As$_2$O$_3$ (space group Fdd2, no. 43)
functional: PBEsol
V/N: 18.5 Å^3/atom
lab value: As2O3 (P21/c): volume = 15.30 Å³/atom (diffraction)

YGe$_3$ (space group Cmcm, no. 63), under uniaxial strain of +2% in the [010] direction
functional: r²SCAN
wavenumber of the lowest-lying optical phonon at the Brillouin zone centre (negative if imaginary): 61.15 cm^-1

ZrVRu$_2$ (space group P4/mmm, no. 123)
functional: r²SCAN
net magnetization: 0.25 μB per atom

MoO3-II (space group P21/m)
functional: r2SCAN+rVV10
shortest O nearest-neighbour distance: 1.670 Å
longest O bond length in the first coordination shell: 1.939 Å

K$_2$TiRuC$_6$ (space group Fm$\bar{3}$m, no. 225)
functional: WC
DOS within ~0.2 eV of E$_F$: 0.472 states/eV per atom

Ag4O3 (space group I41/amd)
functional: BEEF-vdW
computed energy band gap: 0.00 eV

LiHg$_2$AlSe$_4$ (space group I$\bar{4}$, no. 82)
functional: r²SCAN
V/N: 26.0 Å^3/atom

HfSe$_3$ (space group P2$_1$/m, no. 11)
functional: LDA
computed energy band gap: 0.20 eV
lab value: optical gap = 1.02 eV (ZrSe3 type, diffuse reflectance spectroscopy)

GaAlWO$_6$ (space group P$\bar{3}$1c, no. 163)
functional: r²SCAN
V/N: 9.9 Å^3/atom

Na2Be2AsP (space group Imma)
functional: AM05
mean electronic dielectric constant ε$_∞$: 7.947
polarization-averaged long-wavelength refractive index: 2.819

Ti2Pt2GeSn (space group R3m)
functional: r²SCAN
V/N: 18.7 Å^3/atom

NaLiTe (space group P$\bar{6}$2m, no. 189)
functional: DD-RSH-CAM
computed energy band gap: 3.51 eV

MgZn$_3$S$_3$Se (space group Amm2, no. 38), -1% equibiaxial strain in (001)
functional: r²SCAN
cell length a: 3.866 Å
unit-cell parameter b: 7.744 Å
lattice constant c: 11.20 Å
theoretical density: 3.918 g/cm3
avg. NN distance r$_{NN}$: 2.353 Å
shortest Se nearest-neighbour distance: 2.439 Å

RhAsS (space group Pmn2$_1$, no. 31)
functional: HSE06
computed energy band gap: 0.83 eV
lab value: RhAsS (phase not stated): band gap = 1.2 eV

MgV$_2$O$_6$ (space group C2/m, no. 12)
functional: HSE06
computed E$_g$^dir: 4.471 eV

NbWSe$_2$Te$_2$ (space group P3m1, no. 156)
functional: r2SCAN+rVV10
DOS within ~0.2 eV of E$_F$: 0.526 states/eV per atom

Ba$_3$La (space group Fm$\bar{3}$m, no. 225)
functional: PBEsol
computed energy band gap: 0.00 eV

Rb$_2$GeF$_4$Br$_2$ (space group I4/mmm, no. 139), +2.25% equibiaxial strain in (100)
functional: r²SCAN
low-frequency dielectric constant: 4.8

SnGe$_3$ (space group R$\bar{3}$m, no. 166), under uniaxial strain of +3% in the [11$\bar{2}$0] direction
functional: SevenNet-l3i5 (machine-learned potential)
remark: without LO-TO splitting
highest-frequency Γ mode without LO–TO splitting: 223 cm^-1

CaLaNS (space group R3m, no. 160)
functional: r²SCAN
conduction-band effective mass: 0.61 m_0

B4NPAs2 (space group Pm)
functional: optB88-vdW
computed E$_g$^dir: 0.388 eV

CaAuAg (space group Imma, no. 74), with the lattice vectors of CaRhAg
functional: HSE06
DOS within ~0.2 eV of E$_F$: 0.440 states/eV per atom

TaRu (space group Cmmm)
functional: PBEsol+DMFT
maximum dynamically screened moment of a d shell in the paramagnetic state: 0.069 μB
largest instantaneous d-electron local moment: 1.500 μB
quasiparticle mass enhancement 1/Z: 1.067

Ag2AlIn (space group R3m)
functional: LAK
DOS within ~0.2 eV of E$_F$: 0.282 states/eV per atom
average Fermi velocity: 12.17 10⁵ m/s

SrO$_2$ (space group Cmcm, no. 63), under uniaxial strain of +2.25% in the [001] direction
functional: r2SCAN+D3(BJ)
low-frequency dielectric constant: 6.9

TaCu$_2$Al (space group Fm$\bar{3}$m, no. 225)
functional: LDA
remark: doubtful
DOS within ~0.2 eV of E$_F$: 0.566 states/eV per atom

Ti$_2$S$_3$Se (space group P$\bar{3}$m1, no. 164)
functional: r2SCAN+D3(BJ)
wavenumber of the lowest-lying optical phonon at the Brillouin zone centre (negative if imaginary): -56.33 cm^-1

MgCu2S2 (space group R-3m)
functional: HSE06
computed energy band gap: 1.97 eV

AuInS$_2$ (space group I$\bar{4}$2d, no. 122)
functional: r²SCAN
V/N: 24.2 Å^3/atom

Rb4Sr4AsPBi2 (space group I4mm)
functional: PBEsol
V/N: 41.7 Å^3/atom

Mg$_2$CdZnO$_4$ (space group P$\bar{4}$m2, no. 115), under uniaxial strain of -1% in the [001] direction
functional: PBEsol
V/N: 12.8 Å^3/atom

Sn3Hg2PbS6 (space group P-31m)
functional: PBEsol
bulk modulus: 45 GPa